{"formula": "orthorhombic MoW2VSi8", "sg": "Cmmm, No. 65", "xc": "GGA-PBEsol", "K0 [GPa]": 217}
{"formula": "rhombohedral BiTaNa2O6", "sg": "R3, No. 146", "xc": "HSE06+BSE", "n_BSE(589 nm)": 2.475}
{"formula": "MgZr2Au", "sg": "P4mm", "xc": "PET-MAD-S 1.6 (machine-learned potential)", "remark": "without LO-TO splitting", "highest optical phonon frequency at Γ [1/cm]": 229}
{"formula": "monoclinic ZnHgMgS3", "sg": "Cm, No. 8", "xc": "r²SCAN", "mean bond length between the S site and its 4 nearest neighbours [angstrom]": 2.451}
{"formula": "monoclinic CuAu2FrSe2", "sg": "C2/m, No. 12", "xc": "TASK", "computed direct gap Eg,dir [eV]": 2.449}
{"formula": "rhombohedral SnPb3MgS5", "sg": "R3m, No. 160", "case": "-3.6% axial strain in the [0001] direction", "xc": "HSE", "computed energy gap [eV]": 0.61}
{"formula": "GaAlN2", "sg": "P-4m2", "xc": "HSE", "computed energy gap [eV]": 4.11}
{"formula": "zinc blende aluminum nitride", "case": "(001) in-plane biaxial strain of +1.5%", "xc": "WC", "computed direct gap Eg,dir [eV]": 3.855, "experiment": "AlN (F-43m): smallest direct gap 5.93 eV (film, spectroscopic ellipsometry)"}
{"formula": "ZnPt2In", "sg": "Pmm2", "xc": "HSE12", "remark": "without LO-TO splitting", "highest optical phonon frequency at Γ [1/cm]": 191}
{"formula": "orthorhombic Zn4MgSe4Te", "sg": "Imm2, No. 44", "xc": "GW (G0W0@HSE06)", "computed energy gap [eV]": 2.68}
{"formula": "monoclinic MgSeF", "sg": "C2/m, No. 12", "xc": "SevenNet-0 (machine-learned potential)", "remark": "without LO-TO splitting", "highest optical phonon frequency at Γ [1/cm]": 353}
{"formula": "cubic Zn7MgSi4", "sg": "P-43m, No. 215", "xc": "LDA", "remark": "doubtful", "density of states within about 0.4 eV of the Fermi energy [states/eV per atom]": 0.228}
{"formula": "trigonal Ga2ZnAu2", "sg": "P-3m1, No. 164", "xc": "r²SCAN", "remark": "without LO-TO splitting", "highest optical phonon frequency at Γ [1/cm]": 201}
{"formula": "Cd6S5Se", "sg": "P31m", "xc": "MS2", "computed energy gap [eV]": 1.40}
{"formula": "rhombohedral Ga5PAsSb3", "sg": "R3m, No. 160", "case": "(10-10) in-plane biaxial strain of -0.8%", "xc": "HSE", "strain energy per atom [meV atom⁻¹]": 1.485, "mean in-plane normal stress in the tension-positive convention [GPa]": -1.146}
{"formula": "trigonal InTe (indium monotelluride)", "sg": "P-3m1, No. 164", "xc": "HSE06+D3", "computed energy gap [eV]": 0.76, "experiment": "InTe (I4/mcm): band gap 0.22 eV (polycrystal, optical absorption)"}
{"formula": "rhombohedral PbSrSe2", "sg": "R-3m, No. 166", "xc": "r²SCAN", "lowest ω_opt(Γ) (< 0 if imaginary) [1/cm]": 49.11, "average lattice thermal conductivity at room temperature [W m⁻¹ K⁻¹]": 1.482, "κL perpendicular to c at room temperature [W m⁻¹ K⁻¹]": 1.485, "κL along the c axis at room temperature [W m⁻¹ K⁻¹]": 1.478, "Tr(κL)/3 at room temperature with zero isotopic mass variance [W m⁻¹ K⁻¹]": 1.490}
{"formula": "monoclinic TaNaOCl4", "sg": "C2, No. 5", "xc": "HSE06+D3(BJ)", "ΔEf [eV per atom]": -1.94}
{"formula": "Ta3B4", "sg": "Immm", "xc": "vdW-DF-cx", "density of states within about 0.4 eV of the Fermi energy [states/eV per atom]": 0.271}
{"formula": "orthorhombic Ga2Ni3Fe3", "sg": "Fmmm, No. 69", "xc": "HSEsol", "remark": "doubtful: it relaxed to a cell whose proportions differ from the given one's by over 8%", "computed energy gap [eV]": 0.00}
{"formula": "cubic In6Hf", "sg": "Fm-3m, No. 225", "xc": "MACE-MPA-0 (machine-learned potential)", "lowest ω_opt(Γ) (< 0 if imaginary) [1/cm]": 31.67}
{"formula": "WC-type molybdenum mononitride", "case": "+1.5% shear, axes [1-100] and [11-20]", "xc": "HSE", "lowest ω_opt(Γ) (< 0 if imaginary) [1/cm]": 514.3}
{"formula": "tetragonal CrZrGe", "sg": "I4/mmm, No. 139", "xc": "GGA-PBEsol", "computed energy gap [eV]": 0.00}
{"formula": "trigonal CuLaMgP2", "sg": "P3m1, No. 156", "case": "(11-20) in-plane biaxial strain of -0.8%", "xc": "HSE", "V/N [Å^3/atom]": 20.5}